r2SCAN run on tetragonal Hf3Os2Au2 intermetallic (#139) finished: E_form = -0.7 eV atom⁻¹
r2SCAN run on Ti2CdN (C2/m) finished: E_form = -1.1 eV atom⁻¹
r2SCAN run on KSc2Hf5N8 (R-3m) finished: E_form = -1.9 eV atom⁻¹
r2SCAN run on monoclinic ordered Ni3Cd0.5Zn0.5B2 (#8) finished: E_form = -0.2 eV atom⁻¹
r2SCAN run on monoclinic BaAg7FeV7F48 (#8) finished: E_form = -2.6 eV atom⁻¹
r2SCAN run on monoclinic SnNb6O16 (tin niobium oxide) (#15) finished: E_form = -2.8 eV atom⁻¹
r2SCAN run on cubic Sc3Ti13C8 (scandium titanium carbide) (#221) finished: E_form = -0.7 eV atom⁻¹
r²SCAN+rVV10 run on CuHg2Te2I (Cmc21) finished: E_form = -0.2 eV atom⁻¹
r2SCAN run on hexagonal Lu3CuSiSe7 (#173) finished: E_form = -1.4 eV atom⁻¹
r2SCAN run on Si27As4 (I-43m) finished: E_form = 0.0 eV atom⁻¹
HSE06+D3 run on (NO2)8(PClF5)(PF6)7 (Amm2) finished: E_form = -1.9 eV atom⁻¹
rev-vdW-DF2 run on Ba4InO (Cmcm) finished: E_form = -1.1 eV atom⁻¹
r2SCAN run on triclinic Ti6Pt7Ge5Sb2 (#1) finished: E_form = -0.8 eV atom⁻¹
r²SCAN+rVV10 run on MnIn14GeTe8Se16 (P1) finished: E_form = -0.5 eV atom⁻¹
HSE06 run on rhombohedral Zn16PdHf15O48 (zinc palladium hafnium oxide) (#146) finished: E_form = -2.6 eV atom⁻¹
HSE06+D3 run on triclinic N2H8ThW6S20Br8Cl6 (#2) finished: E_form = -0.6 eV atom⁻¹
r2SCAN run on monoclinic K2SbOF5 (#11) finished: E_form = -2.6 eV atom⁻¹
r2SCAN run on orthorhombic Ac2Ti2O7 (actinium titanium oxide) (#36) finished: E_form = -3.6 eV atom⁻¹
r²SCAN+rVV10 run on LaWB4 (P2/m) finished: E_form = -0.5 eV atom⁻¹
HSE06 run on rhombohedral ZnSn(BO3)2 (#148) finished: E_form = -2.1 eV atom⁻¹
r2SCAN run on ScInAl2O6 (P21/m) finished: E_form = -3.1 eV atom⁻¹
r²SCAN+rVV10 run on orthorhombic Pd3Pb2Te2 (palladium lead telluride) (#59) finished: E_form = -0.4 eV atom⁻¹
r2SCAN run on Mo2S3 (P21/m) finished: E_form = -0.8 eV atom⁻¹; vs measured: formation enthalpy = -407 kJ/mol, or -0.843 eV/atom (298 K)
r2SCAN run on tetragonal MgScVO4 (magnesium scandium vanadium oxide) (#91) finished: E_form = -3.2 eV atom⁻¹
r2SCAN run on HfTa2B2 (P42/mnm) finished: E_form = -0.7 eV atom⁻¹
r²SCAN+U run on LaV15F48 (P-1) finished: E_form = -3.3 eV atom⁻¹
r²SCAN+rVV10 run on Hg3BeTe4 (P-43m) finished: E_form = -0.2 eV atom⁻¹
r²SCAN+rVV10 run on Sr2GeO4 (I4/mmm) finished: E_form = -2.8 eV atom⁻¹
r2SCAN run on orthorhombic BaSc3O5 (barium scandium oxide) (#63) finished: E_form = -3.4 eV atom⁻¹
r²SCAN+U run on cubic Li3CuF6 (lithium copper fluoride) (#206) finished: E_form = -2.6 eV atom⁻¹
r2SCAN run on Lu3Co34Ga33 (P4/m) finished: E_form = -0.2 eV atom⁻¹
r2SCAN run on tetragonal Pm29CdN29S (#83) finished: E_form = -1.6 eV atom⁻¹